Computed values

We ran DFT (PBE) on orthorhombic perovskite barium titanium oxide (+1% equibiaxial strain in (001)) and found that its V/N is 13.8 Å^3/atom. In the lab, unstrained BaTiO3 (Amm2) shows a volume of 12.85 Å³/atom (diffraction).
We ran PET-OMat-S (machine-learned potential) on Pb<sub>4</sub>CdSe<sub>5</sub> (space group I4/mmm, #139) and found that its V/N is 28.9 Å^3/atom.
We ran PET-MAD-S 1.6 (machine-learned potential) on In<sub>4</sub>AsN<sub>3</sub> (space group Cm, #8) and found that its ΔH<sub>f</sub> is 0.00 eV/atom.
When Ge<sub>7</sub>Si<sub>5</sub> (space group Cm, #8) is calculated with DFT (PBEsol) (remark: doubtful), the average electron effective mass is 0.26 m_e.